First-principles data

MgCd4Se5 (R3m); HSE06 + spin-orbit coupling; 900 K conductivity-to-relaxation-time ratio (undoped) 0.00015 ×10¹⁸ per Ω m s
BaNiS2O8 (C2/m); r2SCAN+U; NN S–O separation 1.45 Å; NN Ni–O separation 2.01 Å; NN Ba–O separation 2.74 Å
Al2Ca3As4 (C2/c); r2SCAN + spin-orbit coupling; intrinsic carrier density at 900 K 1.2e+16 cm⁻³
Ba4CoRe2O12 (R-3m), at 300 K; r2SCAN+U; phononic part of the thermal conductivity 3.1 W m-1 K-1; κL (isotopically pure) 3.1 W m-1 K-1; lattice thermal conductivity at a grain size of 100 nm 2.5 W m-1 K-1; thermal diffusivity of the lattice 1.3 mm²/s; isochoric heat capacity per unit volume 2.40 MJ/(m³ K); Cv-weighted anharmonic phonon linewidth as % of frequency 2.1
double perovskite YbSr2SbO6, at 300 K; DFT-r2SCAN; cubic-to-harmonic force ratio in percent at classical thermal displacements 14; percent 4-phonon contribution to τ⁻¹ of heat-carrying phonons 9; percentage of κ_lat carried by phonon coherences 11
antifluorite lithia; DFT-r2SCAN; Raman shift of the strongest line 546 cm^-1; percentage contribution of the strongest mode to the total integrated Raman intensity 100; scattering efficiency of the strongest Raman-active phonon 25 ×10⁻⁹ per cm per sr; Raman scattering efficiency dS/dΩ summed over all modes 25 ×10⁻⁹ per cm per sr; mean ε∞ 2.74; vs experiment: electronic permittivity 2.68 (infrared reflectivity)
IrSnS (P21/c), at 300 K; DFT-r2SCAN; upper cut-off frequency enclosing 50% of the integrated spectral thermal conductivity κ(ω) 50 cm^-1; upper cut-off frequency enclosing 90% of the integrated spectral thermal conductivity κ(ω) 101 cm^-1
Li2GeF6 (lithium hexafluorogermanate) (P42/mnm), positive charge carriers (holes); r2SCAN + spin-orbit coupling; highest power factor normalised by the relaxation time at 300 K 6.2 ×10¹⁰ W/(m K² s); highest power factor normalised by the relaxation time at 600 K 14 ×10¹⁰ W/(m K² s); highest power factor normalised by the relaxation time at 900 K 17 ×10¹⁰ W/(m K² s)
TeSe2 (R-3m), negative charge carriers (e⁻); r2SCAN + spin-orbit coupling (remark: The undoped crystal's own electrons and holes change the coefficient by 10 μV/K or more up to 10¹⁸ per cm³ at 300 K, up to 10¹⁹ at 600 K and up to 10¹⁹ at 900 K, and the second set's often at heavier doping and lower temperature too. Those values hang on the gap, and on giving electrons and holes the same relaxation time. r2SCAN usually makes a gap too narrow. HSE06 gives these bands a gap of 0.21 eV); Seebeck coefficient α for a doping density of 1e+18/cm³ at 900 K -22 μV/K; Seebeck coefficient α for a doping density of 1e+19/cm³ at 900 K -54 μV/K; Seebeck coefficient α for a doping density of 1e+20/cm³ at 900 K -117 μV/K
antifluorite dipotassium oxide (Fm-3m); DFT-r2SCAN; Frohlich constant for electrons 2.44; polaron binding energy E_pol (electron) 111 meV; effective mass of the electron polaron 0.67 m₀; Fröhlich electron-phonon coupling parameter for holes 9.06; mean LO phonon frequency ωLO 44 meV
WAl2O6 (P42/mnm), at 300 K; DFT-r2SCAN; upper cut-off frequency enclosing 50% of the integrated spectral thermal conductivity κ(ω) 81 cm^-1; upper cut-off frequency enclosing 90% of the integrated spectral thermal conductivity κ(ω) 289 cm^-1
ordered Ga0.5Al0.5BO3 (R-3), positive charge carriers (holes); r2SCAN + spin-orbit coupling; Seebeck coefficient α for a doping density of 1e+18/cm³ at 300 K 694 μV/K; Seebeck coefficient α for a doping density of 1e+19/cm³ at 300 K 496 μV/K; Seebeck coefficient α for a doping density of 1e+20/cm³ at 300 K 302 μV/K; Seebeck coefficient α for a doping density of 1e+21/cm³ at 300 K 141 μV/K
Sn3PO4F3 (R3); DFT-r2SCAN; dω/dP of the highest-frequency phonon 10.2 cm-1/GPa; mode gamma of the highest-energy phonon 0.17; modulus of volume elasticity 17 GPa
Al2CaSb2O7 (R32), negative charge carriers (e⁻); r2SCAN + spin-orbit coupling; Seebeck coefficient α for a doping density of 1e+18/cm³ at 600 K -671 μV/K; Seebeck coefficient α for a doping density of 1e+19/cm³ at 600 K -472 μV/K; Seebeck coefficient α for a doping density of 1e+20/cm³ at 600 K -274 μV/K; Seebeck coefficient α for a doping density of 1e+21/cm³ at 600 K -87 μV/K
SnCdK2 (Cmcm); DFT-r2SCAN (remark: may be too low, without LO-TO splitting); ω_max 192 cm^-1
Zn2PtO4 (P4322); DFT-r2SCAN; rms displacement of Zn along c at 298 K 0.077 Å; 298 K rms displacement ⟨u_⊥c²⟩^(1/2) of zinc atoms 0.076 Å; rms displacement of Pt along c at 298 K 0.053 Å; 298 K rms displacement ⟨u_⊥c²⟩^(1/2) of platinum atoms 0.053 Å; rms displacement of O along c at 298 K 0.073 Å; 298 K rms displacement ⟨u_⊥c²⟩^(1/2) of oxygen atoms 0.073 Å
ZnCsBP2O8 (P-1); DFT-r2SCAN; √⟨u_a²⟩ of B at 298 K 0.088 Å; b-axis RMS displacement of B at 298 K 0.101 Å; rms displacement of B along c at 298 K 0.094 Å; √⟨u_a²⟩ of P at 298 K 0.090 Å; b-axis RMS displacement of P at 298 K 0.094 Å; rms displacement of P along c at 298 K 0.087 Å
Zn2GeTe4 (I-42m); r2SCAN+rVV10; NN Ge–Te separation 2.61 Å; NN Zn–Te separation 2.63 Å
SrSb2O6 (P63/mcm), at 600 K; DFT-r2SCAN; phononic part of the thermal conductivity 5.4 W m-1 K-1; κL (isotopically pure) 5.4 W m-1 K-1; lattice thermal conductivity at a grain size of 100 nm 4.0 W m-1 K-1; thermal diffusivity of the lattice 2.1 mm²/s; isochoric heat capacity per unit volume 2.60 MJ/(m³ K); Cv-weighted anharmonic phonon linewidth as % of frequency 2.1
CdIn2GeN4 (I-42m); HSE06 + spin-orbit coupling; undoped electrical conductivity over relaxation time along the a axis at 900 K 0.0078 ×10¹⁸ per Ω m s; conductivity-to-relaxation-time ratio (undoped, c direction, 900 K) 0.0085 ×10¹⁸ per Ω m s
BeTe (beryllium telluride) (R-3m), at 300 K; r2SCAN+rVV10; phononic part of the thermal conductivity 21 W m-1 K-1; κL (isotopically pure) 22 W m-1 K-1; lattice thermal conductivity at a grain size of 100 nm 10 W m-1 K-1; thermal diffusivity of the lattice 14 mm²/s; isochoric heat capacity per unit volume 1.50 MJ/(m³ K); Cv-weighted anharmonic phonon linewidth as % of frequency 1.2
Cu3TaTe2Se2 (Cmm2); HSE06 + spin-orbit coupling; intrinsic carrier density at 900 K 2.2e+15 cm⁻³
MoErO4Cl (C2/m), at 300 K; DFT-r2SCAN; median phonon mean free path for heat conduction 11 nm; median group velocity vg of the heat carriers 2.6 km/s; median lifetime of heat-carrying phonons 3.5 ps
Sm4Ge3S12 (R3c); DFT-r2SCAN; rms displacement of Sm along c at 298 K 0.121 Å; 298 K rms displacement ⟨u_⊥c²⟩^(1/2) of samarium atoms 0.121 Å; rms displacement of Ge along c at 298 K 0.097 Å; 298 K rms displacement ⟨u_⊥c²⟩^(1/2) of germanium atoms 0.096 Å; rms displacement of S along c at 298 K 0.109 Å; 298 K rms displacement ⟨u_⊥c²⟩^(1/2) of sulfur atoms 0.115 Å